First-principles data

orthorhombic MnCr₂B₄ in Immm, No. 71 by DFT-r2SCAN → mean atomic volume 8.0 Å3/atom
rhombohedral calcium orthotellurate (Ca₃TeO₆) in R-3, No. 148 by DFT (LDA) → mean atomic volume 12.8 Å3/atom
orthorhombic Nb₅Cd in Cmmm, No. 65 by PET-MAD-S 1.6 (machine-learned potential) → mean atomic volume 18.5 Å3/atom
trigonal TiCo₂PtSi₅ in P3m1, No. 156 by DFT-r2SCAN → mean atomic volume 14.1 Å3/atom
scheelite-type yttrium orthovanadate by CHGNet 0.3.0 (machine-learned potential) → mean atomic volume 12.3 Å3/atom [experimental value: YVO4 (I41/amd): volume = 13.28 Å³/atom (diffraction)]
monoclinic Sc₂Au₂Zn₃ in C2/m, No. 12, +2.4% isotropic strain within the (100) plane by PET-OMAD-S (machine-learned potential) → mean atomic volume 17.5 Å3/atom
orthorhombic CsKP₃ in Fmmm, No. 69 by DFT-PBEsol → mean atomic volume 31.5 Å3/atom
tetragonal Zr₂Ir₂Zn in P4/mbm, No. 127 by DFT-r2SCAN (remark: doubtful) → mean atomic volume 18.3 Å3/atom
tetragonal Np₂Te₅ in P4₂/nmc, No. 137 by PET-OMat-S (machine-learned potential) → mean atomic volume 29.6 Å3/atom
hexagonal TiPdSi in P-62m, No. 189 by MACE-MPA-0 (machine-learned potential) → mean atomic volume 14.9 Å3/atom
cubic SrMoS₃ in Pm-3m, No. 221 by r²SCAN+SOC → mean atomic volume 21.5 Å3/atom
orthorhombic HfZrMoTiO₈ in P222, No. 16, +0.8% [010] uniaxial strain by r²SCAN+D3(BJ) → mean atomic volume 10.6 Å3/atom
cubic BaSrAgBi in F-43m, No. 216, +1% isotropic strain within the (111) plane by DFT-PBEsol → mean atomic volume 33.7 Å3/atom
monoclinic CoPtCu₅ in Cm, No. 8, +1% isotropic strain within the (001) plane by EAM (force field) → mean atomic volume 11.9 Å3/atom
tetragonal TiRh₄ZnCdAl in P4mm, No. 99 by DFT-r2SCAN → mean atomic volume 14.3 Å3/atom
trigonal Y₃Zn₂Ga in P-3m1, No. 164, +0.8% isotropic strain within the (0001) plane by DFT-HSE06 → mean atomic volume 23.3 Å3/atom